UCoGa5 (P4/mmm), +1.5% biaxial strain in the (001) plane / PBEsol / volume 16.8 Å³/atom [experiment: unstrained UCoGa5 (P4/mmm): volume 17.21 Å³/atom (diffraction)]
Cd-Sc-Pd compound Cd2ScPd3 (P4/mmm, #123) / PBEsol / volume 16.8 Å³/atom